First-principles data

According to PBEsol, the (331) surface of RhPtAl2 (Fm-3m) has a surface formation energy of 1.55 J/m².
According to Boltzmann equation in r2SCAN+U, CuBeO2 (P42/mmc) (temperature: 300, grain: 20) has a mean relative phonon linewidth at 300 K (BTE, r2SCAN+U) of 0.47 % and an off-diagonal share of the phonon thermal conductivity at 300 K in an r2SCAN+U BTE calculation of 0.44 %.
At the Boltzmann equation in PET-MAD, on a structure that the potential relaxed and DFT didn't level, MgTaCoPdSb2 (I212121) (temperature: 300) shows a MLIP-BTE fraction of phonon thermal conductivity arising from intermode tunneling at 300 K of 2.00 %, a 4ph share of the total scattering rate of heat-carrying phonons at 300 K (phonon BTE with an ML potential) of 3.0 %, a MFP below which phonons contribute 50% of κ_lat at 300 K (ML potential, BTE) of 69.6 nm, a BTE-calculated a-axis lattice thermal conductivity κL at T = 300 K using a machine learning potential (MLP) of 5.83 W/m·K, a lattice thermal conductivity κb at 300 K from BTE calculations with an ML potential of 6.38 W/m·K and a c-axis phonon thermal conductivity κph at T = 300 K (Boltzmann transport equation, MLFF) of 5.38 W/m·K.
At the r2SCAN level, Al2BRe3 (P4132) shows a net spin moment of 0.00 Bohr magnetons per atom.
According to r2SCAN, the (100) surface of rock-salt YTe (Fm-3m) has a vacuum work function of 3.21 eV.
At the r2SCAN level, AlK6O3 (P-1) shows a shear modulus of 3 GPa and an elastic modulus of 8 GPa.
At the r2SCAN level, Al7N5O3 (R3m) shows a r2SCAN electronic dielectric constant of 3.85.
At the r2SCAN level, Ta2S (P4/nmm) shows a middle principal plasma frequency normalised by the highest of 1, a solar-weighted absorptance of a planar surface of 42 %, a visible light transmittance of a film 10 nm thick of 28 %, a plasmonic quality factor −ε1/ε2 at 633 nm of 0.18, a reflectance at 633 nm of 57 % and a 633 nm reflectivity contrast between light polarizations of 13 points.
According to r2SCAN+rVV10, the BiCs3Te3(201) surface (P213) has a surface formation energy of 0.26 J/m².
At the strained cells' levels (r2SCAN, without spin-orbit coupling) level, CdI2-type nickel dioxide shows a deformation potential E_def of the valence band of 1.5 eV.
According to r2SCAN+U, Fe3WO6 (P1) has a compression modulus of 151 GPa.
At the r2SCAN level, NiO21Pb8Si6 (R-3c) shows a compression modulus of 53 GPa.
According to r2SCAN, BaLa2Si2O8 (C2/c) has a heat of formation of -3.43 eV per atom.
At the r2SCAN level, AuS2V (P63/mmc) shows a compression modulus of 85 GPa.
According to HSE06+D3, TeSe2 (R-3m) has a net spin moment of 0.00 Bohr magnetons per atom.
According to r2SCAN, Au4Be3 (Im-3m) has a net spin moment of 0.00 Bohr magnetons per atom.
At the r2SCAN level, InBi (P63/mmc) shows a theoretical density of 9.07 g/cm3, a cohesive energy of the solid of 2.22 eV per atom and a Fermi-level density of states of 0.492 per eV per atom.
According to r2SCAN+rVV10, Cu2Te3Ti (Pmmn) has a compression modulus of 25 GPa.
At the r2SCAN level, CsCuO (I41/amd) shows a net spin moment of 0.00 Bohr magnetons per atom.
Experimentally, LaVO4 (P21/c) has a bulk modulus of 99 GPa (equation of state). According to r2SCAN, LaVO4 (lanthanum vanadate) (I41/a) has a compression modulus of 135 GPa.
According to r2SCAN, PbPtZr6 (Pm-3) has a shear modulus of 52 GPa and an elastic modulus of 136 GPa.
At the r2SCAN+rVV10 level, AuS (gold monosulfide) (I41/a) shows an average volume per atom of 19.9 Å³ per atom.
According to HSE06, CaNbO28Si8SrTa3 (P1) has a theoretical band gap Eg of 5.15 eV.
At the r2SCAN level, the NiRe3(30-31) surface (P63/mmc) (nonmagnetic calculation) shows a vacuum work function of 5.03 eV.